{"formula": "LaPtBi (lanthanum platinum bismuthide)", "sg": "P6_3mc", "case": "(11-20) face, t_film = 7.1 Å", "xc": "PBEsol", "electron affinity χ [eV]": 3.66}
{"formula": "BaSiF6 (barium silicofluoride)", "sg": "R-3m", "case": "(11-20) face, t_film = 7.2 Å", "xc": "HSEsol+SOC", "calculated band gap [eV]": 9.23}
{"formula": "tetragonal SrTiO3", "sg": "I4/mcm", "case": "Ba substituting for Sr, 1 in 8", "experiment": "undoped SrTiO3 (I4/mcm): band gap 3.2 eV (single crystal, 4.2 K, spectroscopic ellipsometry)", "xc": "LDA+U", "calculated largest energy gap near the Fermi level [eV]": 2.360, "calculated E_LUMO − E_HOMO [eV]": 2.360}
{"formula": "In5CoYb", "sg": "P4/mmm", "case": "neutral cobalt vacancy (V_Co), 28-atom cell, chemical potentials of the pure elements", "xc": "r2SCAN+rVV10", "E_form [eV]": 0.25}
{"formula": "PbSnS2", "sg": "R-3m", "case": "neutral S-on-Sn antisite, 32-atom cell, from the pure elements", "xc": "PET-OMat-S (machine-learned potential)", "E_form [eV]": 2.33}
{"formula": "calcium metagermanate perovskite", "sg": "Pnma", "case": "(100) face, t_film = 8.0 Å", "xc": "MACE-MPA-0 (machine-learned potential)", "surface energy γ [J m-2]": 1.04}
{"formula": "Ta3Nb5P8", "sg": "Cm", "case": "neutral Nb vacancy (site 2 of 5), 32-atom cell, from the pure elements", "xc": "r2SCAN", "E_form [eV]": 4.68}
{"formula": "Ga12Mg", "sg": "Im-3", "case": "(001) face, t_film = 7.7 Å", "xc": "PBEsol", "calculated band gap [eV]": 0.00}
{"formula": "Cs3K2AgBi2", "sg": "C2/m", "xc": "r2SCAN", "mean atomic volume [Å^3/atom]": 43.9}
{"formula": "Zr4NbNi5Sn5", "sg": "R3m", "case": "Al substituting for Sn (site 5 of 5), 1 in 15", "xc": "HSE06", "average DOS within approximately ±0.4 eV of the Fermi level [states/eV per atom]": 0.171}
{"formula": "BiF2Cl", "sg": "Cmcm", "case": "(001) face, t_film = 7.2 Å", "xc": "r2SCAN", "surface energy γ [J m-2]": 0.34}
{"formula": "VHfSi2O7", "sg": "C2", "case": "neutral oxygen vacancy (Vac_O) (site 2 of 4), 33-atom cell, chemical potentials of the pure elements", "xc": "r2SCAN+D3(BJ)-ATM", "E_form [eV]": 6.15}
{"formula": "Co3Ir5", "sg": "Cmmm", "case": "neutral cobalt-on-iridium antisite defect (Co_Ir) (site 1 of 3), 32-site supercell, μ_Ir at the Ir-rich limit", "xc": "MS1", "remark": "doubtful: it includes the strain energy of another functional's geometry", "E_form [eV]": 0.01}
{"formula": "ZrGe", "sg": "Cmcm", "case": "(010) surface, 20.1 Å film", "xc": "r2SCAN", "mean nearest-neighbour distance [Å]": 2.725, "film thickness measured between the outermost atomic centers [Å]": 17.90, "minimum interatomic distance [Å]": 2.665}
{"formula": "Al8La3Sr", "sg": "Cm", "case": "neutral lanthanum-on-aluminum antisite defect (La_Al) (site 1 of 4), 36-site supercell", "xc": "AM05", "average DOS within approximately ±0.4 eV of the Fermi level [states/eV per atom]": 0.577}
{"formula": "Sn5Si3Ge8", "sg": "Pm", "case": "P substituting for Ge (site 2 of 8), 12.5% P", "xc": "PBEsol+D3(BJ)", "calculated E_LUMO − E_HOMO [eV]": 0.000}
{"formula": "ordered In0.625Ga0.375As", "sg": "R3", "case": "substitutional silicon impurity at the gallium site (Si_Ga), site fraction 1/6", "xc": "r2SCAN", "ΔE_sub [eV]": 1.19}
{"formula": "Al3PtCo2", "sg": "P4/mmm", "xc": "PBEsol", "average DOS within approximately ±0.2 eV of the Fermi level [states/eV per atom]": 0.332, "GH [GPa]": 102.6, "Hill-averaged Young's modulus [GPa]": 262.5, "c11 [GPa]": 361.9, "c12 [GPa]": 83.57, "c13 [GPa]": 158.6}
{"formula": "Ca6Zn5Sn", "sg": "Immm", "case": "neutral Zn vacancy (site 2 of 3), 24-atom cell", "xc": "r2SCAN", "average DOS within approximately ±0.4 eV of the Fermi level [states/eV per atom]": 0.521}
{"formula": "Mo3Ti2", "sg": "R-3m", "case": "(11-20) face, t_film = 11.0 Å", "xc": "HSE06", "work function φ [eV]": 4.74}
{"formula": "Hf2ZrSe6", "sg": "P-31m", "xc": "rev-vdW-DF2", "GH [GPa]": 24.77, "Hill-averaged Young's modulus [GPa]": 59.96, "c11 [GPa]": 115.2, "c12 [GPa]": 23.36, "c13 [GPa]": 8.85, "c33 [GPa]": 40.65}
{"formula": "SmZn2Al2", "sg": "I4/mmm, #139", "case": "neutral antisite Al on the Sm sublattice, 25 atoms/cell", "xc": "HSE06", "remark": "not the ground state", "average DOS within approximately ±0.4 eV of the Fermi level [states/eV per atom]": 0.472, "spin polarisation near the Fermi level [%]": 34.28, "net μ_spin per cell [μB]": 22.93, "largest single-site spin moment (m_max) [μB]": 5.613}
{"formula": "La3Te4", "sg": "I-43d", "experiment": "a = 9.619 Å (diffraction)", "xc": "r2SCAN", "lattice constant a [Å]": 9.716}
{"formula": "Al2Ga3N2P3", "sg": "I-4m2", "case": "(100) face, t_film = 7.2 Å", "xc": "HSE06", "remark": "doubtful: it includes the strain energy of another functional's geometry", "surface energy γ [J m-2]": 0.81}